Calculated properties

Task: estimate the DFT (PBEsol) result for ordered BaPbTa1.5Nb0.5O6 [I4mm].
Answer: density of states within about 0.4 eV of the Fermi energy 0.327 states/eV per atom and ΔH_mix relative to BaPbTa2O6 (P4/mmm) and BaPbNb2O6 (P4/mmm) -3.997 meV/atom

Q: What does r2SCAN meta-GGA give for a NiPd4Fe4(110) slab [I4/mmm] (11.4 Å slab) (remark: doubtful: it includes the strain energy of another functional's geometry)?
A: The surface energy γ is 1.98 J/m^2.

Q: What does DFT (PBEsol) give for a carbon dopant on a nitrogen site (C_N) in Ba2NH [R3m] (site fraction 1/7)?
A: The net spin magnetisation per cell is 0.999 Bohr magnetons and the highest spin moment of any atom is 0.320 Bohr magnetons.

Task: estimate the HISS result for a tin dopant on an aluminum site (Sn_Al) (site 2 of 3) in Al5Mo [P6_322] (site fraction 1/30).
Answer: density of states within about 0.4 eV of the Fermi energy 0.155 states/eV per atom

Task: estimate the HISS result for MoNCl3 [P-1].
Answer: theoretical lowest direct band-gap energy E_dir 3.207 eV

Q: What does r2SCAN meta-GGA give for a cobalt dopant on a niobium site (Co_Nb) in Nb3S4 [P6_3/m] (site fraction 1/12)?
A: The unit cell dimension a is 9.630 Å, the c-axis lattice parameter is 3.404 Å, the mean distance between the dopant and its 8 nearest neighbours is 2.600 Å and the volume change per atom is 0.126 %.

Q: What does DFT (PBEsol) give for the neutral iridium vacancy (V_Ir) in IrMgSrGe2 [I-4m2] (25-atom host supercell)?
A: The density of states within about 0.4 eV of the Fermi energy is 0.528 states/eV per atom.

Task: estimate the HISS result for a BiCuBa(11-20) slab [P-6m2] (6.9 Å slab).
Answer: theoretical bandgap energy 0.50 eV

Task: estimate the HISS result for the (110) surface of TaNbMoMn [P4mm] (6.6 Å film) (remark: doubtful).
Answer: spin polarisation of the electronic states near the Fermi level -22.19 %

Task: estimate the r2SCAN meta-GGA result for a thin (001)-oriented layer of GaAg6Au5 (~12 Å thick ({110} of the parent tetragonal lattice)).
Answer: theoretical bandgap energy 0.00 eV

Q: What does DFT (PBEsol) give for Sn2CuAs3 [Cc]?
A: The G_H is 26.92 GPa, the aggregate Young's modulus Y (VRH) is 70.67 GPa, the Poisson's ratio (Hill) is 0.312, the polycrystalline P-wave velocity is 4.139 km/s, the v_t (polycrystal) is 2.162 km/s and the θ_D from the mean sound velocity is 245.4 K.

Q: What does optPBE-vdW give for HgZn4STe4 [F222]?
A: The cell volume per atom is 29.2 A^3/atom.

Q: What does DFT-LDA give for a (100) film of Pt4Ni4Ga (about 8 Å thick (on the ordered crystal's own axes), with Fe for the outermost Ni)?
A: The density of states within about 0.2 eV of the Fermi energy is 1.065 states/eV per atom, the spin polarisation of the electronic states near the Fermi level is -43.67 % and the highest spin moment of any atom is 2.879 Bohr magnetons.

Q: What does HSE06 hybrid DFT give for a Sc2Te3(0001) slab [R-3c] (9.9 Å slab)?
A: The EA is 4.59 eV.

Q: What does r2SCAN meta-GGA give for a neutral Y-on-Zn antisite in YScZnIn [F-43m] (32-atom cell, from the pure elements)?
A: The defect formation energy is 1.28 eV.

Task: estimate the r2SCAN meta-GGA result for Ru2MnHf3 [P4/mmm].
Answer: density of states within about 0.4 eV of the Fermi energy 0.504 states/eV per atom, spin polarisation of the electronic states near the Fermi level -35.81 % and highest spin moment of any atom 0.464 Bohr magnetons

Task: estimate the DFT-LDA result for the (010) surface of Sc3CoCu2 [Cmmm] (20.2 Å film) (remark: doubtful: it includes the strain energy of another functional's geometry).
Answer: surface energy γ 1.44 J/m^2

Q: What does r2SCAN meta-GGA give for a CuBaSi(001) slab [P2_13] (6.5 Å slab)?
A: The mean nearest-neighbor separation is 2.517 Å, the film thickness t from the outermost nuclear positions is 5.279 Å and the closest atom–atom distance is 2.235 Å.

Task: estimate the r2SCAN meta-GGA result for SnPtSc [P-62m].
Answer: cell volume per atom 19.6 A^3/atom
When SnPtSc (P-62c) is measured, the volume is 19.13 Å³/atom (diffraction).

Q: What does LDA+U give for CrMg11Si12O36 [Imm2]?
A: The highest spin moment of any atom is 3.676 Bohr magnetons.

Q: What does PET-OMAD-S (machine-learned potential) give for a Zn2CuAu(100) slab [Pmmn] (8.8 Å slab)?
A: The surface energy γ is 1.03 J/m^2.

Task: estimate the DFT-LDA result for the neutral silver vacancy (V_Ag) (site 2 of 6) in Sn3CuAg11Sb [Pmm2] (32-atom host supercell).
Answer: density of states within about 0.4 eV of the Fermi energy 0.274 states/eV per atom

Task: estimate the HSE06 hybrid DFT result for a ZnPt2SrGe(100) slab [I-4m2] (4.3 Å slab).
Answer: density of states within about 0.2 eV of the Fermi energy 0.351 states/eV per atom

Task: estimate the HISS result for a Zn6CaSr5(100) slab [Cmmm] (8.0 Å slab) (remark: doubtful: it includes the strain energy of another functional's geometry).
Answer: surface energy γ 0.58 J/m^2